Simulation summary

Co4N (space group Pm-3m, cubic); PBE; elastic constant C44 78.40 GPa; largest spin moment on one atom 1.930 μB; vs measured: Co4N (Pm-3m): ordered moment = 1.48 μB (film, for Co, 300 K, XMCD)
Mo4Se5S3 (space group Cm, monoclinic), -1% strain applied along the [010] axis; r²SCAN+D3(BJ); volume 19.4 Å³/atom
SnBi2Te4 (space group I-4m2), at 2 GPa; PBE; change in volume -4.835 %
BiLa2Sb3 (space group Aem2, orthorhombic); PBEsol; longest distance from La to its first shell of neighbours 3.509 Å